DFT results

Al4Sb3Bi (space group Pmm2); PET-MAD-S 1.6 (machine-learned potential); G_VRH: 26.36 GPa; isotropic Young's modulus in the Voigt–Reuss–Hill (VRH) scheme: 67.18 GPa; maximum phonon frequency at Γ (simulation cell): 330.6 cm⁻¹; Poisson's ratio (Voigt–Reuss–Hill average): 0.274; longitudinal sound velocity v_l (polycrystalline): 4.252 km s⁻¹; transverse wave speed c_T in a polycrystalline solid: 2.371 km s⁻¹
Ga3AlAs4 (space group No. 8), (010) facet, 6.1 Å film; HSE06@PBE; calculated minimum direct energy gap: 1.517 eV; vs experiment: Ga0.75Al0.25As (alloy, F-43m): band gap 1.81 eV (film, 300 K, direct, reflectivity)
WTiSi2 (space group No. 187); DFT (PBE); lattice parameter a: 2.965 Å; c-axis length: 7.888 Å; density: 7.958 g/cm^3; avg. NN distance r_NN: 2.595 Å; separation of the closest pair of atoms: 2.578 Å
W3Ag (space group No. 10), Ag_{W}^0 (site 2 of 2), 24-atom cell, Ag-rich; TPSS (remark: doubtful: it includes the strain energy of another functional's geometry); formation energy E_f: 1.59 eV
zirconium monobromide (space group No. 166); DFT (PBE); average electron speed at the Fermi level: 1.930 10⁵ m/s
TaTiGe2Si2 (space group F222); DFT (PBEsol); cell volume per atom: 14.8 A^3/atom
CdZn3O4 (space group No. 38); HSE06+D3(BJ)-ATM; calculated band-gap energy: 1.94 eV; vs experiment: CdZn3O4 (alloy, P63mc): band gap 2.46 eV (film, near-band-edge luminescence)
ZrTi2 (space group No. 191), (10-10) facet, 4.0 Å film; PET-OMat-S (machine-learned potential); surface energy γ: 1.89 J/m²
RbKAl2F8 (space group No. 65); DFT (PBEsol); conduction-band effective mass: 0.51 m_e
t-hafnium oxide, (100) facet, 3.6 Å film; DFT (PBEsol); surface energy γ: 1.01 J/m²
SbTaS2Se2 (space group No. 187), Sb_{Se}^0, 24-atom cell, from the pure elements; DFT (LDA) (remark: doubtful: it includes the strain energy of another functional's geometry); formation energy E_f: 1.00 eV
Mg3ZnO4 (space group No. 12), (010) facet, 6.0 Å film; PBEsol+D3(BJ) (remark: doubtful: it includes the strain energy of another functional's geometry); surface energy γ: 2.80 J/m²
rubidium iron molybdate (space group No. 164), (10-10) facet, 9.7 Å film; PBEsol+U (remark: doubtful: it includes the strain energy of another functional's geometry); surface energy γ: 1.98 J/m²
Zn2HfSnO6 (space group No. 14), (010) facet, 10.7 Å film; DFT (LDA); valence band maximum below the vacuum level: 6.37 eV
FeCo, slab model of the (110) surface, about 10 Å thick, with Ru for the outermost Co; WC; electronic density of states near the Fermi level (within about 0.2 eV): 1.056 states/eV per atom; near-E_F spin polarization: -12.40 %; highest spin magnetic moment among all atomic sites: 2.743 μB
zinc-blende gallium phosphide (space group No. 216), (110) facet, 3.8 Å film; HSE06@PBE; calculated band-gap energy: 2.56 eV; vs experiment: bulk GaP (sphalerite, F-43m): band gap 2.24 eV (298 K)
scandium oxide (space group No. 167), (10-11) facet, 4.4 Å film; WC (remark: doubtful: it includes the strain energy of another functional's geometry); surface energy γ: 1.53 J/m²
Ti2HfCN2 (space group No. 156), W_{Hf}, 1 in 4; DFT (r2SCAN); substitutional energy: 2.87 eV
YAlO3 (space group R-3c), (11-20) surface, 7.9 Å film; DFT (PBEsol); calculated minimum direct energy gap: 4.005 eV
Zr4N4Cl3I, two-dimensional crystal; r²SCAN+D3(BJ)-ATM; harmonic average of the effective mass of holes over crystal directions: 0.515 m_e
PtNiSi2 (space group No. 31), (100) facet, 3.5 Å film; RPBE; electronic density of states near the Fermi level (within about 0.2 eV): 0.634 states/eV per atom
Y4CaCdSe8 (space group No. 216); PET-MAD-S 1.6 (machine-learned potential); cell volume per atom: 29.8 A^3/atom
SnCuO2 (space group No. 99), two-dimensional crystal, 1 layer; PBE+D3(BJ); E_vac − E_F: 5.08 eV
KNa3Ba2Sn2O8 (space group P1); PBE+D3(BJ); formation energy from the elements: -1.93 eV/atom
ZrSSe (space group Imma); DFT (r2SCAN); lattice parameter a: 7.468 Å; b-axis lattice constant: 7.665 Å; c-axis length: 10.58 Å
GaAlAs2 (space group P3m1), (11-20) surface, 6.0 Å film; DFT (PBEsol); surface energy γ: 0.72 J/m²
MoWO6 (space group No. 123); DFT (r2SCAN); ΔE_mix vs. Pm-3m WO3 and Pm-3m MoO3: 1.484 meV atom⁻¹
Ta2VB6 (space group No. 166), Mo_{V}, 1 in 4; DFT (r2SCAN); electronic density of states near the Fermi level (within about 0.4 eV): 0.387 states/eV per atom
Ga2TeSe (space group No. 156), two-dimensional crystal, 2 layers; PBE+D3(BJ); avg. NN distance r_NN: 2.518 Å; thickness between the outermost atoms: 13.02 Å; average interlayer distance d: 8.101 Å
BiSbTe3, Te_{Sb}^0 in a sheet, 20-atom cell; DFT (PBE) (remark: doubtful); M_tot per cell: 0.333 μB; highest spin magnetic moment among all atomic sites: 0.068 μB
Ca2SnGe2 (space group No. 127), Sb_{Ge}, 12.5% Sb; rVV10; electronic density of states near the Fermi level (within about 0.4 eV): 0.397 states/eV per atom
gold(III) oxide (space group No. 43), H_{i}^0, 30-atom cell, Au-rich; DFT (PBEsol); formation energy E_f: -0.61 eV